Computed values

CsCd2Se3 in P1 was studied in r2SCAN+rVV10 (remark: the crystal is unstable), where its energy released on O2 uptake equals 3.48 eV per molecule.

cubic Co3Ni in Pm-3m, no. 221 was studied in PBE, where its net magnetization equals 1.42 μB/atom.

Within PBE+D3, MgVO2 in C2/m is found to have a net magnetization of 0.00 μB/atom.

Within PBEsol, trigonal CsBaNb2S6 in P-3m1, no. 164 is found to have a calculated density of 4.49 g/cm³ and a total DOS at the Fermi energy of 0.08 per eV per atom.

Within r2SCAN+U, trigonal V5F12 in P3, no. 143 is found to have a net magnetization of 0.41 μB/atom.

Within r2SCAN+U+rVV10, orthorhombic Cs2CrCl4 in Cmce, no. 64 (remark: the magnetic order is undecided) is found to have a largest site-resolved magnetic moment of 3.47 μ_B, a magnetization of 0.21 T and an E(lowest non-FM order) − E(FM) of 0.0 meV per magnetic atom.

Within r2SCAN, tetragonal CaGdMg2Au4 in P4/mmm, no. 123 is found to have a ΔHf of -0.72 eV atom⁻¹.

OsBeB3 in R3m was studied in PBE, where its net magnetization equals 0.00 μB/atom.

tetragonal Li2MgTiO4 in I-4m2, no. 119 was studied in PBE, where its net magnetization equals 0.00 μB/atom.

Measurements on NH3BH3 (Pmn21) find a volume of 8.22 Å³/atom (200 K, diffraction). NH3BH3 in Pmn21 was studied in PBE, where its atomic volume equals 9.1 Å3/atom.

Within DD-RSH-CAM with spin-orbit coupling, LiAlSe2 in I-42d is found to have an offset of the lowest direct gap above the band gap calculated with DD-RSH-CAM of 0.00 eV.

triclinic LiCo2O3 in P-1, no. 2 was studied in r2SCAN+U, where its atomic volume equals 9.1 Å3/atom.

LaRhSi3 in I4mm was studied in r2SCAN, where its calculated density equals 6.01 g/cm³, its decomposition energy (negative if stable) equals -58 meV/atom, its cohesive energy equals 5.54 eV atom⁻¹ and its total DOS at the Fermi energy equals 0.36 per eV per atom.

Within r2SCAN+U, triclinic AgNiF6 in P-1, no. 2 is found to have a calculated density of 4.85 g/cm³ and a decomposition energy (negative if stable) of 25 meV/atom.

Within r2SCAN, orthorhombic ThHfN3 in Cmce, no. 64 is found to have a ΔHf of -1.48 eV atom⁻¹.

cubic KSr3SnCl3 in Pm-3m, no. 221 was studied in HSEsol, where its computed min. direct gap equals 0.57 eV, its computed band gap in the presence of spin-orbit coupling equals 0.46 eV, its calculated density equals 3.40 g/cm³ and its decomposition energy (negative if stable) equals 60 meV/atom.

Experimentally, BaSO4 (barite, Pnma) has a formation enthalpy of -1473 kJ/mol (298 K). BaSO4 in I-42m was studied in PBE, where its ΔHf equals -2.22 eV atom⁻¹.

Within r2SCAN+rVV10, orthorhombic CsCuO in Cmcm, no. 63 is found to have a bulk modulus K of 24 GPa.

TmRh4B4 in P42/nmc was studied in PBE (remark: 4f moments left out), where its net magnetization equals 0.00 μB/atom.

tetragonal BaBiF5 in P4/nmm, no. 129 was studied in r2SCAN, where its calculated density equals 6.86 g/cm³, its decomposition energy (negative if stable) equals 16 meV/atom and its cohesive energy equals 4.56 eV atom⁻¹.

Within r2SCAN+U, CoFeVO5 in Pnma is found to have a largest altermagnetic splitting between spin-up and spin-down bands of 0.15 eV, an average altermagnetic spin splitting of 0.018 eV and an E(lowest non-altermagnetic order) − E(lowest altermagnetic order) of 8.1 meV per magnetic atom.

orthorhombic K2SiAs2 in Ibam, no. 72 was studied in r2SCAN, where its ΔHf equals -0.59 eV atom⁻¹.

CaPdF4 in I4/mcm was studied in r2SCAN+rVV10, where its net magnetization equals 0.00 μB/atom.

AgPdF3 in Imma (transition: Néel) was studied in r2SCAN fit to orders, Monte Carlo, where its Néel point from a spin-model fit to magnetic orders equals 545 K.

monoclinic SrGaOsO5 in C2/c, no. 15 was studied in r2SCAN, where its computed min. direct gap equals 1.33 eV.

Within r2SCAN+rVV10, trigonal Rb2Mn3Cl8 in P-3m1, no. 164 is found to have an atomic volume of 30.7 Å3/atom.

triclinic CuZn3BS5 in P1, no. 1 was studied in HSEsol, where its ΔHf equals -0.76 eV atom⁻¹.

Within r2SCAN, orthorhombic Li2B2S5 in Cmcm, no. 63 is found to have a ΔHf of -0.82 eV atom⁻¹.

zinc-blende CrN was studied in r2SCAN, where its net magnetization equals 1.06 μB/atom.

monoclinic ordered ZrI0.5Br1.5 in Cm, no. 8 was studied in HSE06, where its computed min. direct gap equals 0.97 eV.

Within r2SCAN, hexagonal ordered Zr0.5Ti0.5C in P6_3/mmc, no. 194 is found to have a calculated density of 5.84 g/cm³, a cohesive energy of 7.24 eV atom⁻¹ and a total DOS at the Fermi energy of 0.113 per eV per atom.

tetragonal Ni2CrO5 in I4_1/amd, no. 141 was studied in r2SCAN, where its largest site-resolved magnetic moment equals 1.45 μ_B, its magnetization equals 0.00 T, its Fermi-level spin polarization magnitude equals 0.0 % and its E(lowest non-FM order) − E(FM) equals -88 meV per magnetic atom.